PBEsol predicts that U₂Fe₃Ge (space group No. 194) has a volume per atom of 14.0 Å³/atom.

rVV10 predicts that Pt₄NiCu₃ (space group No. 123) (+3% strain applied along the [100] axis) has a volume per atom of 14.2 Å³/atom.

LDA predicts that FePd2Au (space group P4/mmm) (spins parallel) has a volume per atom of 14.1 Å³/atom.

r²SCAN predicts that ordered Mg₀.₅Hg₀.₅SnP₂ (space group No. 82) has a volume per atom of 25.2 Å³/atom.

OFR2 gives ScNi₄Li (space group No. 216) a volume per atom of 12.4 Å³/atom.

rev-vdW-DF2 predicts that ordered NbS₀.₂₅Se₁.₅Te₀.₂₅ (space group No. 8) has a volume per atom of 22.4 Å³/atom.

HSE06+D3(BJ) predicts that niobium dioxide (space group No. 42) has a volume per atom of 12.0 Å³/atom. Measurements on NbO2 (I41/a) find a volume of 11.71 Å³/atom (diffraction).

LDA gives tin(II) bromide (space group No. 62) (-1.5% strain applied along the [001] axis) a volume per atom of 28.7 Å³/atom.

HSE06+D3 gives 1T-tin diselenide (+0.75% biaxial strain parallel to (101̄0)) a volume per atom of 27.3 Å³/atom. Experimentally, unstrained SnSe2 (P-3m1) has a volume of 25.73 Å³/atom (diffraction).

PET-MAD-S 1.6 (machine-learned potential) predicts that ordered Sn₀.₅Ge₀.₅Se (space group No. 12) has a volume per atom of 24.9 Å³/atom.

PBEsol predicts that ordered Sn₀.₁₂₅Si₀.₈₇₅ (space group No. 115) has a volume per atom of 21.6 Å³/atom.

r²SCAN gives ordered TiSi₀.₇₅Ge₀.₂₅ (space group No. 10) a volume per atom of 14.9 Å³/atom.

r²SCAN predicts that ordered Zr₀.₅Ti₀.₅FeIrGa (space group No. 115) (P4̄m2-type order, 67% pairs of dissimilar atoms) has a volume per atom of 14.0 Å³/atom.

r²SCAN predicts that Ga₃Al₂AsNP₃ (space group No. 20) (+1% biaxial strain parallel to (001)) has a volume per atom of 18.6 Å³/atom.

PBEsol gives MnNF (space group No. 31) (under an applied pressure of 2 GPa) (remark: doubtful: it relaxed to a cell whose proportions differ from the given one's by over 8%) a volume per atom of 9.5 Å³/atom.

AM05 gives ordered Cs₀.₂₅Rb₀.₂₅K₀.₅Cl (space group No. 10) a volume per atom of 36.1 Å³/atom.

r²SCAN predicts that Hf₄CO (space group No. 109) has a volume per atom of 15.7 Å³/atom.

PBEsol gives Fe₃Ir (space group No. 194) a volume per atom of 10.9 Å³/atom.

HSE06+D3 predicts that C₆H₁₀S₂ (space group No. 14) has a volume per atom of 10.8 Å³/atom.

r²SCAN predicts that Ru5Rh3 (space group Im-3m) has a volume per atom of 14.4 Å³/atom.

PET-OMAD-S (machine-learned potential) gives Ta₂Cr₃C₂N₃ (space group No. 156) (-2.25% biaxial strain parallel to (0001)) a volume per atom of 8.9 Å³/atom.

r2SCAN+D3(BJ)-ATM predicts that C10H12N2O4 (space group P-1) has a volume per atom of 8.7 Å³/atom. Experimentally, it has a volume of 9.23 Å³/atom (294 K, diffraction).

HISS gives TaRuCu4 (space group F-43m) a volume per atom of 12.6 Å³/atom.

BEEF-vdW predicts that Sc₃Cu₂Hg (space group No. 123) has a volume per atom of 19.1 Å³/atom.